Calculated properties

formula & symmetry & system & expt. & functional & remark & V/N [Å^3/atom] \\
\hline
CdGePAs & R3m & - & - & SevenNet-l3i5 (machine-learned potential) & - & 25.3 \\
ordered Ga$_{0.5}$Al$_{0.5}$N & P3m1 & ε$_{biax}$ = -1% in the (0001) plane & - & PET-MAD-S 1.6 (machine-learned potential) & - & 10.7 \\
MnCoSn4 & I422 & +0.75% biaxial strain in the (110) plane & - & PBE & doubtful & 19.6 \\
ordered Sn$_{0.5}$Si$_{0.5}$O$_2$ & F$\bar{4}$3m & - & - & r2SCAN & - & 22.1 \\
4H-ZnS & P6$_3$mc & - & volume = 19.81 Å³/atom (4-layer polytype, diffraction) & PET-MAD-S 1.6 (machine-learned potential) & - & 19.6 \\
intermetallic Ru$_9$Rh & P$\bar{6}$m2 & ε$_{biax}$ = +2.4% in the (0001) plane & - & PBEsol & - & 13.8 \\
TaNbCN & R3m & -1.5% biaxial strain in the (11-20) plane & - & LDA & - & 10.5 \\
VW$_7$N$_8$ (vanadium tungsten nitride) & P3m1 & uniaxial [0001] strain of -0.75% & - & PBEsol & - & 9.8 \\
HfPtSi$_4$ (hafnium platinum silicide) & Amm2 & pressure: 4 GPa & - & PET-OMat-S (machine-learned potential) & - & 14.9 \\
GeSiN$_2$O & Cm & ε$_{biax}$ = -0.5% in the (001) plane & - & PBE & - & 13.1 \\
Sr$_2$RhO$_2$S$_2$ & Imm2 & ε$_{biax}$ = +2% in the (001) plane & - & MACE-MPA-0 (machine-learned potential) & doubtful: it relaxed to a cell whose proportions differ from the given one's by over 8% & 19.8 \\
ordered In$_{1.5}$Ga$_{0.5}$S$_3$ & R3 & - & - & MACE-MPA-0 (machine-learned potential) & - & 21.6 \\
PbRuO3 & Imma & - & - & r2SCAN & - & 12.4 \\
Mo & - & pressure: 2 GPa & Mo (Im-3m) at ambient pressure: volume = 15.59 Å³/atom (diffraction) & PBE & - & 15.6 \\
Sc$_8$O$_8$STe$_3$ & P4/mmm & - & - & MACE-MPA-0 (machine-learned potential) & - & 15.8 \\
cubic perovskite RbCaBr$_3$ & - & - & - & PBE+D3(BJ) & - & 35.9 \\
Ge$_3$N$_4$ & I$\bar{4}$3d & - & - & PET-OMat-S (machine-learned potential) & - & 11.6 \\
WMoS4 & R3m & - & - & optB88-vdW & - & 18.3 \\
ordered ZnSe$_{0.25}$Te$_{0.75}$ & R3m & - & - & PBE & - & 28.3 \\
K$_2$AgVS$_4$ (potassium silver vanadium sulfide) & Fddd & - & volume = 26.18 Å³/atom (diffraction) & PBE & - & 27.5 \\
intermetallic Cu$_7$Ni & Fm$\bar{3}$m & ε$_{biax}$ = -2.4% in the (001) plane & - & PBEsol & - & 11.0 \\
ordered HgS$_{0.5}$Se$_{0.5}$ & Cm & - & - & r2SCAN+rVV10 & - & 27.5 \\
Mo3ReSe8 & Pmm2, no. 25 & - & - & rVV10 & - & 21.3 \\
ordered Mg$_{0.75}$Zn$_{0.25}$O & P$\bar{4}$3m & ε$_{biax}$ = -0.5% in the (001) plane & - & rigid-ion Morse (force field) & - & 12.0 \\